Q: What does GGA-PBEsol give for a neutral Sn vacancy in trigonal BiSnIn in P3m1 (calculated in a cell of 27 atoms)?
A: The mean density of states in a window of roughly ±0.4 eV centred on EF is 0.530 states/eV per atom.

Q: What does r²SCAN give for Hf substituting for Sc (11-fold site) in Sc4Ir2Au in R-3m (1 in 16)?
A: The mean density of states in a window of roughly ±0.4 eV centred on EF is 0.499 states/eV per atom.

Q: What does GGA-PBEsol give for a hexagonal NiPt5(10-10) slab in P-62m (4.1 Å slab)?
A: The mean density of states in a window of roughly ±0.2 eV centred on EF is 1.878 states/eV per atom, the electron spin polarization in an energy window around EF is -13.14 % and the maximum atom-resolved spin moment is 0.757 μ_B.

Q: What does GGA-PBEsol give for the (111) surface of Fe3As in Pm-3m (8.3 Å film)?
A: The magnetic moment per atom is 1.70 μB/atom.

Q: What does HSE06+D3 give for a two-dimensional crystal of rhombohedral MgTe in R-3m (2 layers thick)?
A: The calculated lowest direct band-gap energy E_dir is 3.634 eV.
When bulk MgTe (F-43m) is measured, the band gap is 3.6 eV.

Task: estimate the GGA-PBEsol result for the (101) surface of Ba3Cu2O6 in I4/mmm (11.5 Å film).
Answer: workfunction 4.59 eV

Q: What does PBEsol0 give for a W dopant on a Mg site in orthorhombic MgGeN2 (sublattice concentration 1/8)?
A: The calculated largest energy gap near the Fermi level is 2.682 eV, the calculated E_LUMO − E_HOMO is 1.209 eV and the total magnetization of the cell is 2 μ_B.
In the lab, MgGeN2 (Pna21) shows a band gap of 4.28 eV (film, optical transmittance).

Q: What does PET-MAD-S 1.6+D3(BJ) (machine-learned potential) give for monoclinic Mg3Cd3Se5Te in Cm?
A: The bulk elastic modulus is 48 GPa.